With PBEsol, we obtain for SnPtO4 (space group Cmmm) (+1.5% biaxial strain in the (100) plane) a volume of 11.8 Å³ per atom.
With PET-OMat-S (machine-learned potential), we obtain for PbTiO3 (space group Amm2) a volume of 13.0 Å³ per atom. As measured, PbTiO3 (P4mm) has a volume of 12.67 Å³/atom (158 K, diffraction).
Calculations on Ca2ZnTe3 (space group Immm) with PET-OMAD-S (machine-learned potential) yield a volume of 28.4 Å³ per atom.
With PET-OMat-S (machine-learned potential), we obtain for triclinic MgY₂Zn₂Cd₂ (space group P1) a volume of 22.6 Å³ per atom.
With PET-OMat-S (machine-learned potential), we obtain for CuTe (space group P42/mnm) a volume of 25.8 Å³ per atom. As measured, CuTe (Pmmn) has a volume of 22.45 Å³/atom (diffraction).
With MACE-MPA-0 (machine-learned potential), we obtain for hexagonal In₃Y₃RhCuZn (space group P-62c) a volume of 21.7 Å³ per atom.
Calculations on trigonal MgCdZn₄Te₆ (space group P3m1) with PET-OMAD-S (machine-learned potential) yield a volume of 29.9 Å³ per atom.
Calculations on BaSr2CaZr2Ti2O12 (space group R3m) with r2SCAN yield a volume of 13.3 Å³ per atom.
With PBEsol, we obtain for trigonal Ta₃CrAl₂C₂ (space group P3m1) a volume of 13.3 Å³ per atom.
With PET-MAD-S 1.6 (machine-learned potential), we obtain for orthorhombic MoRu₄Al₃ (space group Cmmm) (Cmmm configuration, 33% heteroatomic pairs) a volume of 13.7 Å³ per atom.
Calculations on monoclinic TiMo₄Ru (space group C2/m) with PET-OMat-S (machine-learned potential) yield a volume of 15.5 Å³ per atom.
Calculations on tetragonal CS₂ (space group P4₂/mnm) (at 0.5 GPa) with LDA yield a volume of 22.0 Å³ per atom.